DFT results

tetragonal BaAl4 in I4/mmm, +3% biaxial strain in the (001) plane by PBE+D3 (remark: without LO-TO splitting) => maximum zone-center phonon frequency (no LO-TO splitting) 310 1/cm
hexagonal InAl2N3 in P63mc by DFT-PBEsol (remark: without LO-TO splitting) => maximum zone-center phonon frequency (no LO-TO splitting) 831 1/cm
hexagonal MnTiN2 in P63/mmc by SevenNet-l3i5 (machine-learned potential) (remark: not the ground state; without LO-TO splitting) => maximum zone-center phonon frequency (no LO-TO splitting) 613 1/cm
orthorhombic NbTi3O8 in Cmmm by MACE-MPA-0 (machine-learned potential) (remark: without LO-TO splitting) => maximum zone-center phonon frequency (no LO-TO splitting) 647 1/cm
tetragonal Mn2Ni in I4/mmm by PET-OMat-S (machine-learned potential) (remark: not the ground state; without LO-TO splitting) => maximum zone-center phonon frequency (no LO-TO splitting) 247 1/cm
tetragonal YScAlN3 in I4mm by MACE-MPA-0 (machine-learned potential) (remark: without LO-TO splitting) => maximum zone-center phonon frequency (no LO-TO splitting) 686 1/cm
trigonal YSc4BN6 in P3m1 by PET-MAD-S 1.6 (machine-learned potential) (remark: without LO-TO splitting) => maximum zone-center phonon frequency (no LO-TO splitting) 1181 1/cm
trigonal LaScF6 in P-3m1 by DFT-PBE (remark: without LO-TO splitting) => maximum zone-center phonon frequency (no LO-TO splitting) 550 1/cm
tetragonal HfSiO4 in P-4m2 by DFT-PBE (remark: without LO-TO splitting) => maximum zone-center phonon frequency (no LO-TO splitting) 752 1/cm [measured: HfSiO4 (I41/amd): highest zone-centre phonon = 1018 cm⁻¹ (Raman spectroscopy)]
orthorhombic W3MoO12 in Pmm2, +1.6% biaxial strain in the (001) plane by DFT-PBEsol (remark: without LO-TO splitting) => maximum zone-center phonon frequency (no LO-TO splitting) 967 1/cm
tetragonal NaGaF4 in I-4m2 by PET-MAD-S 1.6 (machine-learned potential) (remark: without LO-TO splitting) => maximum zone-center phonon frequency (no LO-TO splitting) 624 1/cm
monoclinic Mg3CdHg2Te6 in Pm by SevenNet-l3i5 (machine-learned potential) (remark: without LO-TO splitting) => maximum zone-center phonon frequency (no LO-TO splitting) 235 1/cm